DFT results

MoIrO5 [Pmma] by DFT (PBEsol) → volume 11 Å³ per atom
V8KO13 [P1] by PBE+U → largest spin moment on one atom 1.870 μB
CrLiCsO4 [F-43m], -3% biaxial strain in the (111) plane by DFT (PBE) → lattice constant a 8.131 Å, density 3.168 g/cm³, mean distance to the nearest neighbour 1.918 Å, shortest distance from O to its first shell of neighbours 1.644 Å, longest distance from O to its first shell of neighbours 1.659 Å, strain normal to the (111) plane 2.352 %
w-BN [P63mc], +3% uniaxial strain along [0001] by MACE-MPA-0+D3(BJ) (machine-learned potential) → volume 6 Å³ per atom; vs experiment: unstrained BN (F-43m): volume = 5.91 Å³/atom (diffraction)
In6GeS [P-6m2], at 1.5 GPa by DFT (PBE) → lattice constant a 4.843 Å, lattice constant c 11.93 Å, density 5.439 g/cm³, mean distance to the nearest neighbour 2.725 Å, shortest distance from Ge to its first shell of neighbours 2.750 Å, longest distance from Ge to its first shell of neighbours 2.796 Å
α-Ga4GeO8, at 3 GPa by HSE06@PBE → calculated smallest direct gap 3.909 eV
GaLaSrO4 [I4mm], on the lattice of SrLaAlO4 by DFT (PBEsol) → calculated band gap 3.1 eV
ordered Sn0.25Si0.75C [P3m1], -3% biaxial strain in the (0001) plane by LAK → volume 11 Å³ per atom
cubic ZrC by DFT (PBE) → elastic constant C44 152.8 GPa; vs experiment: C44 = 159.3 GPa (single crystal, 298 K, carbon-deficient, ZrC0.89 to ZrC0.94)
4H-SiC, started as P63mc (form 1) by DFT (PBEsol) → lattice constant a 3.078 Å, lattice constant c 10.07 Å, density 3.223 g/cm³, mean distance to the nearest neighbour 1.884 Å, shortest distance from Si to another atom 1.883 Å; vs experiment: a = 3.073, c = 10.115 Å (4H), density = 3.22 g/cm³ (4H, 298 K, from lattice parameters)
Pb2TiTaO6 [P4/mmm], -0.8% uniaxial strain along [110] by DFT (PBE) (remark: doubtful) → magnetic moment 0.1 μB per atom
CoNiTe2 [P-3m1] by DFT (PBEsol) → density of states within about 0.2 eV of the Fermi level 0.803 states/eV per atom, mean Fermi velocity 3.327 10⁵ m/s
AlSe, 2D slab, +0.75% uniaxial strain along a shortest lattice vector by CHGNet 0.3.0+D3(BJ) (machine-learned potential) → energy relative to the unstrained cell 0.195 meV/atom, uniaxial stress, positive in tension 0.219 N/m
GeZrO4 [Cmmm] by DFT (PBEsol) → formation energy -2.6 eV per atom
O3-NaCoO2 [R-3m], at 20 GPa by MACE-MPA-0 (machine-learned potential) → volume 9 Å³ per atom
Ta2TiCrO8 [Imm2] by PET-OMat-S (machine-learned potential) → volume 11 Å³ per atom
TiEuO3 [I4/mcm], +2.4% biaxial strain in the (001) plane by DFT-LDA → volume 12 Å³ per atom; vs experiment: unstrained TiEuO3 (Pm-3m): volume = 11.91 Å³/atom (diffraction)
alpha-ZrNBr, +1.6% biaxial strain in the (001) plane, other dimensions held by MACE-MPA-0+D3(BJ) (machine-learned potential) → energy relative to the unstrained cell 6.201 meV/atom, mean in-plane stress, positive in tension 2.843 GPa
AlCuCo [Imma] by DFT (PBEsol) → volume 12 Å³ per atom
Ni2CoGeSi2 [Pm], +3% biaxial strain in the (001) plane by DFT (PBEsol) → longest distance from Ge to its first shell of neighbours 2.738 Å, strain normal to the (001) plane -3.996 %
ordered K3Ta0.5Nb0.5Se4 [R3] by HSE06@PBE → calculated band gap 2.9 eV
ordered SrZr0.5Ti0.5O3 [Amm2] by mBJ → hole mass (harmonic mean over directions) 1.642 m_e
ordered TiGa0.25Al0.75 [Pmmm], +1.5% biaxial strain in the (010) plane by DFT (PBE) → longest distance from Ga to its first shell of neighbours 2.867 Å, strain normal to the (010) plane -1.010 %
B2 RuZr [Pm-3m] by DFT (PBE) → volume 17 Å³ per atom; vs experiment: volume = 17.16 Å³/atom (diffraction)